According to r2SCAN meta-GGA, PrPO4 (I4_1/amd) has a formation energy of -3.21 eV atom⁻¹. In the lab, PrPO4 (P21/c) shows a formation enthalpy of -1983 kJ/mol (powder, 298 K, oxide melt solution calorimetry).
According to r2SCAN meta-GGA, Gd2Ni2Zn (P4/mbm) has a theoretical band gap of 0.00 eV.